{"formula": "anatase titanium dioxide", "sg": "I4_1/amd", "case": "ε_biax = +0.5% in the (110) plane", "measured": "unstrained TiO2 (I41/amd): volume 11.37 Å³/atom (298 K, diffraction)", "xc": "RPBE", "cell volume per atom [Å^3/atom]": 12}